First-principles data

Within PBEsol+DMFT, delta-Ni<sub>2</sub>Al<sub>3</sub> is found to have a largest persistent d-electron local moment in the paramagnet of 0.006 μB, a largest unscreened (instantaneous) d-shell local moment of 0.939 μB and a QP mass enhancement of 1.100.

triclinic Cu<sub>2</sub>Hg<sub>2</sub>In<sub>2</sub>Te<sub>3</sub>S<sub>3</sub> (P1, triclinic) was studied in r²SCAN+D4, where its V/N equals 26.8 A^3/atom.

trigonal CsScMnCl<sub>6</sub> (P312, trigonal) was studied in revPBE0, where its V/N equals 34.3 A^3/atom.

Within PBEsol, trigonal Mg<sub>2</sub>CdHgTe<sub>4</sub> (P3m1, trigonal) (-2% biaxial strain in the (0001) plane) is found to have a V/N of 33.1 A^3/atom.

Within vdW-DF3-opt2, Hf2ZrC (C2/m) is found to have a V/N of 18.1 A^3/atom.

Within BEEF-vdW, rhombohedral RbInO<sub>2</sub> (R-3m, rhombohedral) is found to have an incompressibility of 80 GPa.

Within HSE12s, tetragonal sodium bismuth tetrafluoride (I4<sub>1</sub>/amd, tetragonal) (remark: without LO-TO splitting) is found to have a highest phonon wavenumber at q = 0 (without LO–TO splitting) of 451 cm-1.

Within PBEsol, Hf2PTe2 (C2/m) is found to have a near-Fermi-level density of states (DOS, window half-width ≈ 0.4 eV) of 0.327 states/eV per atom.

monoclinic Mg<sub>2</sub>CdSc<sub>6</sub>In<sub>3</sub> (C2/m, monoclinic) (+2.4% biaxial strain in the (100) plane) was studied in r2SCAN, where its unit-cell parameter a equals 10.46 Å, its unit-cell edge length b equals 6.643 Å, its c equals 7.952 Å, its mass density equals 4.710 g cm⁻³, its nearest-neighbor distance averaged over all atoms equals 3.092 Å and its distance from cadmium to the furthest atom in its first coordination sphere equals 3.455 Å.

Within PET-MAD-S 1.6 (machine-learned potential), tetragonal ScZr<sub>4</sub>Cu (P4/mmm, tetragonal) is found to have a V/N of 21.7 A^3/atom.

TiO2-II (Pbcn) was studied in HISS, where its computed band gap equals 4.95 eV. Experimentally, TiO2 (Pbcn) has an optical gap of 3.18 eV (nanostructure, roughly, taken as an indirect gap, at an unstated temperature, by EELS and diffuse reflectance, on a nanocrystalline powder).

Within HSE06, Mg2Pb4S5Se (Pmm2) is found to have a unit-cell parameter a of 3.995 Å, a unit-cell edge length b of 5.869 Å, a c of 12.39 Å, a mass density of 6.384 g cm⁻³ and a nearest-neighbor distance averaged over all atoms of 2.752 Å.

hexagonal YRuP (P-62m, hexagonal) was studied in PET-OMat-S (machine-learned potential) (remark: without LO-TO splitting), where its highest phonon wavenumber at q = 0 (without LO–TO splitting) equals 314 cm-1.

trigonal Zn<sub>3</sub>Hg<sub>3</sub>Se<sub>5</sub>Te (P3m1, trigonal) was studied in PBEsol, where its V/N equals 26.4 A^3/atom.

cubic TaRhGe (F-43m, cubic) was studied in LDA, where its enthalpy of formation equals -0.56 eV/atom.

tetragonal Ga<sub>2</sub>AlN<sub>3</sub> (I-4m2, tetragonal) (at 2.5 GPa) was studied in PBEsol, where its V/N equals 10.9 A^3/atom.